Computed values

- UCo2Ge2 (I4/mmm): r²SCAN heat of formation -0.41 eV atom⁻¹
- Rh2RaSi2 (I4/mmm): GGA-PBE magnetization M 0.00 μB per atom
- NiThN2 (Cmcm): r²SCAN crystal density 9.71 g/cm3, decomposition energy (negative if stable) 52 meV/atom, cohesive energy Ec 6.08 eV atom⁻¹, N(EF) 0.35 per eV per atom
- ThPd (Pnma): r2SCAN+rVV10 magnetization M 0.00 μB per atom
- germanium (dopant: gallium, concentration: 10^20.12 atoms/cm³, growth temperature: 800 °C): our DFT code (r2SCAN) log₁₀(p/cm⁻³) 20.12, solute supersaturation Δμ -0.584 eV
- Ba2Cu2ThTe5 (Cm): r2SCAN+rVV10 heat of formation -1.23 eV atom⁻¹
- La2NiPd (Amm2), (001) surface: RPBE RPBE adsorption energy of N -1.17 eV
- Na5BrCl4 (I4/mmm): a fit to the RPA's screening (on r2SCAN's bands) inverse screening length 1.23 Å⁻¹
- BeCa2Si2O7 (P-421m): r²SCAN heat of formation -3.24 eV atom⁻¹
- C_B(-1,-1) C_B(0,0) C_B(1,0) C_B(1,1) C_N(-1,-1) C_N(0,0) C_N(1,0) Be_B(0,-1) defect complex in hBN at strain ε = (+0.8%, +1.8%): ΔSCF with r2SCAN ground-state-to-triplet energy gap 2.47 eV
- Li4O3H2 (I4/mmm): HSE theoretical band gap Eg 5.71 eV
- LaPb2O3I (Pmma): HSE06+D3 theoretical band gap Eg 3.11 eV
- spinel Rh2MgO4: r2SCAN+rVV10 crystal density 6.31 g/cm3, decomposition energy (negative if stable) 12 meV/atom, cohesive energy Ec 5.08 eV atom⁻¹
- Mg2Pr (Fd-3m): r²SCAN mean atomic volume 27.5 A^3/atom [experiment: volume 27.33 Å³/atom (diffraction)]
- LiAlTiO4 (Imma), (010) surface: r²SCAN surface energy σ 1.73 J m-2
- Ni2CsSi2 (I4/mmm), (001)-oriented surface, different surface termination, without spin polarization: GGA-PBE surface energy σ 0.53 J m-2
- PdSeO4 (C2/c): HSE theoretical band gap Eg 3.31 eV
- Ni4YAs2 (P42/mnm), H interstitial: r²SCAN binding energy of an extra hydrogen atom to the host lattice 0.02 eV, lattice volume expansion due to a single hydrogen interstitial 3.8 Å3, net cell magnetic moment change ΔM for one added H atom 0.00 Bohr magnetons
- IrY (Cmcm): r2SCAN+rVV10 crystal density 10.92 g/cm3, decomposition energy (negative if stable) 77 meV/atom, cohesive energy Ec 6.73 eV atom⁻¹, N(EF) 0.24 per eV per atom
- AgLi3Cl4 (Cm): r²SCAN mean atomic volume 24.7 A^3/atom
- Sn2Au4K (I4/mcm): GGA-PBE heat of formation -0.25 eV atom⁻¹
- arsenic–magnesium complex in Al8Ga28N36: VASP (PBE+U) Et − Ev 1.123 eV, base-10 logarithm of the hole capture coefficient -10.7 cm³/s, T_peak (DLTS) 609 K, radiative electron-capture coefficient Cn 0.642 10⁻¹³ cm³/s
- KTa(BO3)2 (R-3): r2SCAN, with faces that PET-OMat relaxed and DFT didn't formation energy ΔEf of a 5 nm nanocrystal, based on slabs optimized with a machine-learning force field alone -2.701 eV atom⁻¹
- AuLaO2 (R-3m): HSE theoretical Eg^dir 3.80 eV